Computed values

Formula  Space group  Case  Method  Remark  Result  experiment
monoclinic CaSnAs2O8  C2/m  -  revTPSS  -  theoretical direct gap Eg,dir 2.905 eV  -
Mo2Mn3Si  R-3m  -  SevenNet-l3i5 (machine-learned potential)  -  lowest ω_opt(Γ) (< 0 if imaginary) 82.36 1/cm  -
cubic LiRhAl2 intermetallic  Fm-3m  -  MS0  -  volume per atom 13 Å^3/atom  volume = 13.35 Å³/atom (diffraction)
KHgInBr6  P312  -  PBEsol+D3(BJ)  -  electron effective mass 0.45 m_e  -
orthorhombic iron tin silicide Fe9SnSi2  Immm  -  DFT (r2SCAN)  doubtful  formation enthalpy -0.1 eV atom⁻¹  -
trigonal indium manganese gallium fluoride InMnGaF6  P312  +1.5% biaxial strain parallel to (0001)  DFT-PBEsol  -  lowest ω_opt(Γ) (< 0 if imaginary) 54.18 1/cm  -
HgTe  C222  -  DFT-PBEsol  -  electronic density of states near the Fermi level (within about 0.4 eV) 0.084 states/eV per atom  -
monoclinic CaCoS2O8  C2/m  -  hybrid DFT (HSE06)  -  volume per atom 13 Å^3/atom  -
tetragonal mercury zinc tin antimonide HgZnSn2Sb4  I-4  pressurized to 4.5 GPa  Hartree-Fock+SOC  -  volume per atom 32 Å^3/atom  -
KSrRhF6  P312  +1% biaxial strain in the (11-20) plane  DFT (r2SCAN)  -  ε⊥ (normal to the (11-20) plane) -1.204 %  -
cubic tantalum hafnium carbide TaHf3C4  Pm-3m  -  WC  -  theoretical band gap Eg 0.0 eV  -
tetragonal MgCu2GeTe4  I-42m  pressurized to 4 GPa  DFT (r2SCAN)  -  volume strain εV -6.582 %  -
orthorhombic BiSbO3  Pna2_1  +3% strain along the [100] axis, no transverse cell relaxation  hybrid DFT (HSE06)  -  theoretical direct gap Eg,dir 3.359 eV  -
tetragonal BaAgZn6 intermetallic  P4/mmm  -  DFT (r2SCAN)  doubtful  electronic density of states near the Fermi level (within about 0.2 eV) 0.451 states/eV per atom  -
Ag2GeSn  P4/mmm  -  DFT-PBEsol  -  lowest ω_opt(Γ) (< 0 if imaginary) 51.75 1/cm; basal-plane ρe-ph at room temperature 12.45 micro-ohm cm; ρph(300 K) along c 14.98 micro-ohm cm; EPC constant λ 0.799; electron mean free path λ (300 K) 7.672 nm  -
tetragonal tantalum tungsten nitride TaWN  P4/nmm  -  DFT (LDA)  -  volume per atom 12 Å^3/atom  -